At the PBEsol level, STi (P-6m2, No. 187) (-2% strain applied along the [0001] axis) shows a volume per atom of 14.2 Å3/atom. Measurements on unstrained STi (R-3m) find a volume of 14.86 Å³/atom (diffraction).